{"compound": "CSi", "space_group": "R3m", "system": "freestanding sheet, 2-layer", "method": "r2SCAN+rVV10", "hole effective mass (harmonic mean over directions) [m₀]": 1.283}
{"compound": "Fe-Ir-Ni compound FeIr₂Ni₈", "space_group": "C2/m", "system": "(100) surface plane, 12.3 Å thick film", "method": "DFT (PBEsol)", "calculated bandgap energy [eV]": 0.0}
{"compound": "Hf₂ZrNbN₄ (hafnium zirconium niobium nitride)", "space_group": "P6̄m2", "method": "PET-MAD-S 1.6 (machine-learned potential)", "remark": "without LO-TO splitting", "ω_max(Γ) [cm-1]": 660}
{"compound": "Sc-Rh-Zn-Sn compound Sc₂Rh₄ZnSn", "space_group": "R3̄m", "system": "(101̄0) surface plane, 6.4 Å thick film", "method": "DFT (PBEsol)", "DOS near E_F (about ±0.2 eV) [states/eV per atom]": 0.480}
{"compound": "Hf₂Se₂Te₄Zr", "space_group": "P3m1", "system": "neutral selenium on the zirconium site (Se_{Zr}), 36-atom host supercell, chemical potentials taken from the elemental phases", "method": "r2SCAN+D3(BJ)", "energy of formation [eV]": 4.5}
{"compound": "Sr2Ni4Mg3Zn3", "space_group": "Cmmm", "method": "PET-OMat-S (machine-learned potential)", "remark": "doubtful: the cell and its end members may not have kept one structure", "mixing energy relative to SrNi₂Zn₃ and SrNi₂Mg₃ in the P6/mmm structure [meV/atom]": 10.29}
{"compound": "Hf₂S₃Te", "space_group": "Pm", "method": "HISS+SOC", "calculated minimum direct band gap [eV]": 0.852}
{"compound": "MgV₂O₄ (magnesium vanadium oxide)", "space_group": "I4₁/amd", "method": "rVV10", "remark": "not the ground state", "DOS near E_F (about ±0.4 eV) [states/eV per atom]": 0.627, "near-E_F spin polarization [%]": 75.88, "largest on-site spin moment [μ_B]": 1.716, "measured": "ordered moment = 0.7 μB (for V, neutron diffraction)"}
{"compound": "La-Ni-Pd-Au compound La₂Ni₃Pd₂Au₂", "space_group": "Fmm2", "method": "WC", "remark": "doubtful: it includes the strain energy of another functional's geometry", "mixing energy relative to La₂Ni₃Pd₄ and La₂Ni₃Au₄ in the Fmmm structure [meV/atom]": -18.54}
{"compound": "GaAl2As3", "space_group": "Pmn21", "method": "DFT (PBEsol)", "calculated minimum direct band gap [eV]": 1.289}
{"compound": "Ca₃Ga₂Ge₂ (calcium gallium germanide)", "space_group": "Immm", "system": "(010) surface plane, 11.1 Å thick film", "method": "r2SCAN+SOC", "remark": "doubtful: it includes the strain energy of another functional's geometry", "γ_surf [J/m²]": 1.1}
{"compound": "Ta₂CrWN₂ (tantalum chromium tungsten nitride)", "space_group": "P4mm", "method": "DFT (PBEsol)", "transverse sound velocity v_t of the polycrystalline aggregate [km/s]": 3.541, "Debye temperature from elastic constants [K]": 518.9}
{"compound": "Zn₃Al₂Te₆ (zinc aluminum telluride)", "space_group": "R3", "system": "neutral tellurium monovacancy (V_{Te}) (site 3 of 4), 33-atom host supercell, chemical potentials taken from the elemental phases", "method": "MACE-MPA-0 (machine-learned potential)", "energy of formation [eV]": 2.8}
{"compound": "Pd₂B (palladium boride)", "space_group": "Pnnm", "system": "(110) surface plane, 13.8 Å thick film", "method": "PET-OMat-S (machine-learned potential)", "γ_surf [J/m²]": 1.2}
{"compound": "LuAgTe₂ (lutetium silver telluride)", "space_group": "P3̄m1", "system": "(101̄0) surface plane, 11.1 Å thick film", "method": "r2SCAN+SOC", "calculated minimum direct band gap [eV]": 0.995}
{"compound": "Sc-Zr-Pd compound Sc₃ZrPd₁₂", "space_group": "P4/mmm", "system": "neutral palladium monovacancy (V_{Pd}) (site 4 of 5), 32-atom host supercell, chemical potentials taken from the elemental phases", "method": "PET-OMAD-S (machine-learned potential)", "energy of formation [eV]": 1.8}
{"compound": "Ru-Cu-Al compound Ru₃CuAl₆", "space_group": "Amm2", "system": "(010) surface plane, 4.3 Å thick film", "method": "HSE06 hybrid DFT", "remark": "doubtful: it includes the strain energy of another functional's geometry", "γ_surf [J/m²]": 1.9}
{"compound": "O₅PW", "space_group": "C2/c", "system": "nitrogen substitutional on oxygen (N_{O}) (site 3 of 3), sublattice concentration 1/20", "method": "mBEEF", "remark": "doubtful: it includes the strain energy of another functional's geometry", "energy of substitution [eV]": 2.5}
{"compound": "HgS₄SeZn₄", "space_group": "Cm", "system": "neutral sulfur monovacancy (V_{S}) (site 2 of 4), 30-atom host supercell, chemical potentials taken from the elemental phases", "method": "HSE06 hybrid DFT", "remark": "doubtful: it includes the strain energy of another functional's geometry", "energy of formation [eV]": 1.0}
{"compound": "ZrTi₂Nb₂N₅ (zirconium titanium niobium nitride)", "space_group": "I4mm", "method": "PET-OMAD-S (machine-learned potential)", "formation enthalpy [eV/atom]": -1.6}
{"compound": "CoPt₃Se₈ (cobalt platinum selenide)", "space_group": "R3̄m", "system": "freestanding sheet, 2-layer", "method": "r2SCAN+rVV10", "work function [eV]": 5.8}
{"compound": "Hf₃S₄Te₂", "space_group": "P3̄m1", "system": "neutral sulfur monovacancy (V_{S}) (site 2 of 2), 36-atom supercell", "method": "rVV10", "DOS near E_F (about ±0.4 eV) [states/eV per atom]": 0.376}
{"compound": "AuAlS₂ (gold aluminum sulfide)", "space_group": "C2/c", "method": "rev-vdW-DF2", "remark": "doubtful: it includes the strain energy of another functional's geometry", "formation enthalpy [eV/atom]": -0.8}
{"compound": "3R-NbSe₂", "system": "sulfur substitutional on selenium (S_{Se}) (site 1 of 2), sublattice concentration 1/32", "method": "r2SCAN+D3(BJ)", "lattice constant a [angstrom]": 3.454, "cell parameter along the c axis [angstrom]": 19.15, "average bond length at the dopant site (3 nearest neighbors) [angstrom]": 2.457, "change in average atomic volume [%]": -0.200}